Mn28Ni (space group I-43m) was studied in r²SCAN, where its maximum magnetic moment on an individual atom equals 3.90 Bohr magnetons, its μ_0M_s equals 0.00 T and its Fermi-level spin polarization magnitude equals 0.00 %. Within r²SCAN, Tm9Fe10Ge10 (space group Immm) (remark: 4f moments left out) is found to have a maximum magnetic moment on an individual atom of 2.78 Bohr magnetons, a μ_0M_s of 0.00 T, a Fermi-level spin polarization magnitude of 0.00 % and an E(lowest non-FM order) − E(FM) of -59 meV per magnetic atom. Tb16GaP15 (space group Im-3m) was studied in r²SCAN (remark: 4f moments left out), where its maximum magnetic moment on an individual atom equals 0.56 Bohr magnetons, its μ_0M_s equals 0.00 T, its Fermi-level spin polarization magnitude equals 0.00 % and its E(lowest non-FM order) − E(FM) equals -30 meV per magnetic atom. ScZr2Sb (space group I-4) was studied in r²SCAN (remark: the magnetic order is undecided), where its maximum magnetic moment on an individual atom equals 0.21 Bohr magnetons, its μ_0M_s equals 0.07 T, its Fermi-level spin polarization magnitude equals 26 % and its E(lowest non-FM order) − E(FM) equals 3 meV per magnetic atom. Nd2Mn3CuGe4 (space group P-4m2) was studied in r²SCAN (remark: 4f moments left out), where its maximum magnetic moment on an individual atom equals 3.68 Bohr magnetons, its μ_0M_s equals 0.00 T, its Fermi-level spin polarization magnitude equals 0.00 % and its E(lowest non-FM order) − E(FM) equals -16 meV per magnetic atom. Sr7PbW16O48 (space group C2/m) was studied in r2SCAN+U (remark: the magnetic order is undecided), where its maximum magnetic moment on an individual atom equals 0.45 Bohr magnetons, its μ_0M_s equals 0.18 T and its E(lowest non-FM order) − E(FM) equals 0.0 meV per magnetic atom. Within r2SCAN+U, TiV2O4 (space group Cmmm) is found to have a maximum magnetic moment on an individual atom of 2.11 Bohr magnetons, a μ_0M_s of 0.00 T and an E(lowest non-FM order) − E(FM) of -213 meV per magnetic atom. Within r2SCAN+rVV10, Ag16Sn7TaTe8S16 (space group P1) is found to have a maximum magnetic moment on an individual atom of 0.30 Bohr magnetons, a μ_0M_s of 0.00 T and an E(lowest non-FM order) − E(FM) of -6 meV per magnetic atom. Within r²SCAN, Mn2RhTe6 (space group P21/c) is found to have a maximum magnetic moment on an individual atom of 4.28 Bohr magnetons, a μ_0M_s of 0.00 T, a Fermi-level spin polarization magnitude of 0.00 % and an E(lowest non-FM order) − E(FM) of -45 meV per magnetic atom. Within r²SCAN, Sc7CrB16 (space group P6/mmm) (remark: the magnetic order is undecided) is found to have a maximum magnetic moment on an individual atom of 1.78 Bohr magnetons, a μ_0M_s of 0.06 T, a Fermi-level spin polarization magnitude of 12 % and an E(lowest non-FM order) − E(FM) of -8 meV per magnetic atom. pseudobrookite iron(III) titanate was studied in r2SCAN+U+rVV10, where its maximum magnetic moment on an individual atom equals 3.90 Bohr magnetons, its μ_0M_s equals 0.00 T and its E(lowest non-FM order) − E(FM) equals -118 meV per magnetic atom. Within PBEsol, HfMn3 (space group P3m1) is found to have a maximum magnetic moment on an individual atom of 2.99 Bohr magnetons, a μ_0M_s of 0.00 T, a Fermi-level spin polarization magnitude of 0.00 % and an E(lowest non-FM order) − E(FM) of -25 meV per magnetic atom. Fe6CoGe (space group I4/mmm) was studied in r²SCAN, where its maximum magnetic moment on an individual atom equals 2.81 Bohr magnetons, its μ_0M_s equals 2.19 T, its Fermi-level spin polarization magnitude equals 32 % and its E(lowest non-FM order) − E(FM) equals 166 meV per magnetic atom. Within r²SCAN, InRu2O6 (space group P-3m1) is found to have a maximum magnetic moment on an individual atom of 0.64 Bohr magnetons, a μ_0M_s of 0.00 T, a Fermi-level spin polarization magnitude of 0.00 % and an E(lowest non-FM order) − E(FM) of -52 meV per magnetic atom. Within r²SCAN, NaCeS2 (space group R-3m) (remark: the magnetic order is undecided) is found to have a maximum magnetic moment on an individual atom of 0.99 Bohr magnetons, a μ_0M_s of 0.12 T and an E(lowest non-FM order) − E(FM) of 0.0 meV per magnetic atom. Cu8Al15SbO32 (space group C2/m) was studied in r2SCAN+U, where its maximum magnetic moment on an individual atom equals 0.62 Bohr magnetons, its μ_0M_s equals 0.00 T, its Fermi-level spin polarization magnitude equals 0.00 % and its E(lowest non-FM order) − E(FM) equals -6 meV per magnetic atom. MnCoCuGe2 (space group Pmma) was studied in r²SCAN, where its maximum magnetic moment on an individual atom equals 3.23 Bohr magnetons, its μ_0M_s equals 0.00 T, its Fermi-level spin polarization magnitude equals 0.00 % and its E(lowest non-FM order) − E(FM) equals -53 meV per magnetic atom. Fe8Al3 (space group R-3m) was studied in r²SCAN, where its maximum magnetic moment on an individual atom equals 2.66 Bohr magnetons, its μ_0M_s equals 1.70 T, its Fermi-level spin polarization magnitude equals 52 % and its E(lowest non-FM order) − E(FM) equals 40 meV per magnetic atom. Mn3N (space group P6322) was studied in r2SCAN+rVV10, where its maximum magnetic moment on an individual atom equals 3.05 Bohr magnetons, its μ_0M_s equals 0.00 T, its Fermi-level spin polarization magnitude equals 0.00 % and its E(lowest non-FM order) − E(FM) equals -96 meV per magnetic atom. LiLaSb (space group P63/mmc) was studied in r2SCAN+rVV10, where its maximum magnetic moment on an individual atom equals 0.19 Bohr magnetons, its μ_0M_s equals 0.08 T, its Fermi-level spin polarization magnitude equals 5 % and its E(lowest non-FM order) − E(FM) equals 4 meV per magnetic atom. Sc16Ge15VO56 (space group R-3m) was studied in r²SCAN (remark: the magnetic order is undecided), where its maximum magnetic moment on an individual atom equals 0.78 Bohr magnetons and its μ_0M_s equals 0.01 T. CuTe8S7O32 (space group P1) was studied in r²SCAN (remark: the magnetic order is undecided), where its maximum magnetic moment on an individual atom equals 0.70 Bohr magnetons, its μ_0M_s equals 0.02 T and its E(lowest non-FM order) − E(FM) equals 0.0 meV per magnetic atom. Within r²SCAN, L12 GdAl3 is found to have a maximum magnetic moment on an individual atom of 7.19 Bohr magnetons, a μ_0M_s of 0.00 T, a Fermi-level spin polarization magnitude of 0.00 % and an E(lowest non-FM order) − E(FM) of -50 meV per magnetic atom. Within r²SCAN, La4Ge2Sb (space group I-42d) (remark: the magnetic order is undecided) is found to have a maximum magnetic moment on an individual atom of 0.05 Bohr magnetons, a μ_0M_s of 0.03 T, a Fermi-level spin polarization magnitude of 21 % and an E(lowest non-FM order) − E(FM) of 1 meV per magnetic atom. Within r2SCAN+U, Sr7Cu16ZnO24 (space group Cm) is found to have a maximum magnetic moment on an individual atom of 0.59 Bohr magnetons and a μ_0M_s of 0.00 T. Within r²SCAN, Sc16InGe15O56 (space group R-3m) (remark: the magnetic order is undecided) is found to have a maximum magnetic moment on an individual atom of 0.09 Bohr magnetons, a μ_0M_s of 0.01 T and a Fermi-level spin polarization magnitude of 95 %. Within r2SCAN+rVV10, α-cobalt(II) metavanadate (space group C2/m) is found to have a maximum magnetic moment on an individual atom of 2.48 Bohr magnetons, a μ_0M_s of 0.00 T and an E(lowest non-FM order) − E(FM) of -2 meV per magnetic atom. Experiment gives CoV2O6 (C2/m) an ordered moment of 4.77 μB (for Co, 4 K, neutron powder diffraction) and a saturation moment per atom of 0.5 μB (powder, in a saturating field, 2 K, SQUID-VSM). Within r²SCAN, Ni2GaS3 (space group Pnma) is found to have a maximum magnetic moment on an individual atom of 0.91 Bohr magnetons, a μ_0M_s of 0.00 T, a Fermi-level spin polarization magnitude of 0.00 % and an E(lowest non-FM order) − E(FM) of -7 meV per magnetic atom. NaGdGa4 (space group P-6m2) was studied in r²SCAN, where its maximum magnetic moment on an individual atom equals 7.08 Bohr magnetons, its μ_0M_s equals 0.00 T, its Fermi-level spin polarization magnitude equals 0.00 % and its E(lowest non-FM order) − E(FM) equals -6 meV per magnetic atom. CaVP2O7 (space group P-1) was studied in r2SCAN+U, where its maximum magnetic moment on an individual atom equals 2.31 Bohr magnetons, its μ_0M_s equals 0.00 T and its E(lowest non-FM order) − E(FM) equals -7 meV per magnetic atom. Within r²SCAN, PuCu4Ga (space group Cmmm) is found to have a maximum magnetic moment on an individual atom of 4.89 Bohr magnetons, a μ_0M_s of 0.70 T, a Fermi-level spin polarization magnitude of 23 % and an E(lowest non-FM order) − E(FM) of 5 meV per magnetic atom. Within r2SCAN+rVV10, Fe6Ge5 (space group C2/m) is found to have a maximum magnetic moment on an individual atom of 2.48 Bohr magnetons, a μ_0M_s of 1.02 T, a Fermi-level spin polarization magnitude of 25 % and an E(lowest non-FM order) − E(FM) of 22 meV per magnetic atom.